Simulation summary

HfMgAs2 [C2/m] was studied in r²SCAN, where its density of states N(E) averaged over approximately EF ± 0.4 eV equals 0.148 states/eV per atom.
Within LDA, ZnMg4S4Se [R3m] is found to have a hole eff. mass (directional harmonic avg.) of 0.446 m_0.
Mo4Ti2Nb3 [P-3m1] was studied in r²SCAN, where its density equals 8.507 g/cm^3, its average nearest-neighbor distance ⟨dNN⟩ equals 2.671 angstrom, its a-axis length equals 4.560 angstrom, its cell length c equals 8.218 angstrom and its mean Ti-site bond distance (CN = 14) equals 2.955 angstrom.
B3PAsSb [P3m1] (+1.6% uniaxial deformation along [0001]) was studied in sX-LDA, where its calculated Eg equals 0.7 eV.
Within PBEsol, HgCd3MgSe5 [R3m] is found to have a lowest Γ-point phonon frequency excluding acoustic modes (imaginary reported as negative) of 20.37 1/cm, a direction-averaged lattice contribution to the thermal conductivity at room temperature of 2.078 W/mK, a κL perpendicular to c at room temperature of 2.553 W/mK and an average κL at room temperature (isotopically pure) of 2.116 W/mK.
Y2SrTe4 [P2/m] was studied in r²SCAN, where its formation energy from the elements equals -1.8 eV/atom.
NiGe [P213] was studied in HSE06, where its lowest Γ-point phonon frequency excluding acoustic modes (imaginary reported as negative) equals 79.02 1/cm.
Within HSE06, purple plague (Al2Au) [Fm-3m] is found to have a density of states N(E) averaged over approximately EF ± 0.2 eV of 0.267 states/eV per atom and an avg. Fermi velocity vF of 12.45 10⁵ m/s.
Be4Na4AsP3 [I4mm] (at a pressure of 9 GPa) was studied in r²SCAN, where its static k value equals 10.
Within MACE-MPA-0 (machine-learned potential), Mg5HgO6 [P4/mmm] is found to have an incompressibility of 119 GPa.
Ga2InP2Sb [Cm] was studied in SG4, where its density of states N(E) averaged over approximately EF ± 0.4 eV equals 0.080 states/eV per atom.
Within LAK, Co3Ni [Pm-3m] is found to have a net magnetic moment μ of 1.6 μB/atom.
Within PBEsol, Zr2Si [P63/mmc] is found to have a calculated Eg of 0.0 eV. When Zr2Si (tetragonal, I4/mcm) is measured, the band gap is 0 eV (metallic, no gap).
ZrPdCu [I4mm] was studied in r²SCAN, where its V/N equals 16 Å³ per atom.
Cd4MgSe2Te3 [R3m] was studied in GW (G0W0@r2SCAN), where its calculated Eg equals 1.3 eV.
BePb2SSe2 [P-3m1] was studied in PET-OMAD-S (machine-learned potential), where its lowest Γ-point phonon frequency excluding acoustic modes (imaginary reported as negative) equals -65.08 1/cm.
Within PBEsol, Cu2ZrLaSb2 [P-3m1] is found to have a lowest Γ-point phonon frequency excluding acoustic modes (imaginary reported as negative) of 71.46 1/cm, a phonon-limited in-plane resistivity ρab at room temperature of 55.47 uOhm cm, a phonon-limited resistivity along the c axis at room temperature of 48.10 uOhm cm, a λe-ph of 0.380 and an electronic MFP λe (T = 300 K) of 5.012 nm.
CuFr5O2Te [P4/mmm] (-1% (110) biaxial strain) was studied in r²SCAN, where its lowest Γ-point phonon frequency excluding acoustic modes (imaginary reported as negative) equals 25.85 1/cm.
SnGe2 [I41/amd] was studied in optPBE-vdW, where its V/N equals 28 Å³ per atom.
Within PBEsol, YK2O6I [Fm-3m] (+2% (001) biaxial strain) is found to have a strain energy per atom of 9.291 meV per atom and an average of the two in-plane principal stresses (tension taken as positive) of 5.323 GPa.
Co2IrLa [R-3m] (in the unit cell of LaFeCo2) was studied in optPBE-vdW, where its net magnetic moment μ equals 0.4 μB/atom.
CaCd2ZnSe4 [R3m] (at 4 GPa) was studied in r²SCAN (remark: without LO-TO splitting), where its highest Γ-point phonon frequency equals 285 1/cm.
Ti6IrPd [I4/mmm] was studied in r²SCAN, where its formation energy from the elements equals -0.4 eV/atom.
Within HSE06+D3, ZrS3 [P21/m] is found to have an a-axis length of 5.124 angstrom, a b-axis lattice constant of 3.620 angstrom, a cell length c of 9.152 angstrom, a density of 3.692 g/cm^3, an average nearest-neighbor distance ⟨dNN⟩ of 2.321 angstrom and a conventional unit cell angle β of 96.74 deg. As measured, it has a = 5.12, b = 3.62, c = 8.98 Å (powder X-ray diffraction, on the paper's own axes) and a density of 3.66 g/cm³ (monoclinic, 298 K).